Computed values

compound & space group & case & method & remark & result & observed \\
\hline
Tl$_{6}$VNbO$_{8}$ & Amm2 & - & MACE-MPA-0 (machine-learned potential) & doubtful: it relaxed to a cell whose proportions differ from the given one's by over 8% & lowest optical phonon at the zone centre (negative if imaginary) -41.39 cm⁻¹ & - \\
layered LiNiO$_{2}$ & R$\bar{3}$m & - & GGA-PBE & - & density of states at the Fermi level 0.539 states/eV per atom; mean Fermi velocity 1.865 10⁵ m/s; spin polarisation near the Fermi level 100 %; largest spin moment on one atom 0.801 μB & - \\
Fe$_{2}$CoNi & P4/mmm & - & TPSS & - & density of states within about 0.2 eV of the Fermi level 1.135 states/eV per atom; mean Fermi velocity 2.453 10⁵ m/s; spin polarisation near the Fermi level -75.35 %; largest spin moment on one atom 2.707 μB & - \\
Cs$_{2}$PNO$_{6}$ & Pm & - & AM05 & - & volume 22.9 Å³/atom & - \\
SrZrTe$_{3}$ & P6$_{3}$/mmc & - & GGA-PBE & - & formation energy -1.03 eV/atom & - \\
GaInN$_{2}$ & Cm & - & MACE-MPA-0+D3(BJ) (machine-learned potential) & - & volume 13.4 Å³/atom & - \\
ReO$_{3}$ & P6$_{3}$22 & - & LDA & - & formation energy -1.88 eV/atom & ReO3 (Pm-3m): formation enthalpy -147 kcal/mol (298 K) \\
SnSi$_{3}$CGe$_{3}$ & Cm & - & PET-OMAD-S (machine-learned potential) & - & bulk modulus 82 GPa & - \\
CaGa2ZrO6 & I-42m & at 5 GPa & PBE0@PBE & - & calculated smallest direct gap 5.444 eV & - \\
In$_{5}$AlAs$_{6}$ & P$\bar{4}$m2 & - & r²SCAN & - & calculated band gap 0.45 eV & - \\
AgBr & F-43m & +0.5% biaxial strain in the (001) plane & GGA-PBE & - & volume 31.4 Å³/atom & unstrained AgBr (Fm-3m): volume 24.04 Å³/atom (diffraction) \\
NaRb$_{3}$H$_{4}$ & Pmmm & [010] axis strained uniaxially by -1% & HSE06@PBE & - & calculated band gap 3.30 eV & - \\
In$_{2}$Al$_{4}$N$_{5}$As & P3m1 & - & rev-vdW-DF2 & - & density of states within about 0.4 eV of the Fermi level 0.120 states/eV per atom & - \\
Se5S & P1 & +1% uniaxial strain along [001] & LDA & - & mean electron effective mass 0.09 m_e & - \\
alpha-LiBO$_{2}$ & - & at a pressure of 2 GPa & PW91 & - & volume 8.9 Å³/atom & LiBO2 (P21/c) at ambient pressure: volume 9.26 Å³/atom (diffraction) \\
TiWSi$_{4}$ & F222 & - & LDA & - & density of states within about 0.2 eV of the Fermi level 0.341 states/eV per atom & - \\